We ran SCAN0 on HgCdC4N4S4 (space group I-4, No. 82) (-1.5% uniaxial strain parallel to [100]) and found that its calculated smallest direct gap is 4.631 eV. In experiments on unstrained HgCdC4N4S4 (I-4), the band gap is 3.27 eV.
We ran hybrid DFT (HSE06) on Cd5HgSe4Te2 (space group P3m1, No. 156) and found that its volume is 31.1 Å³ per atom.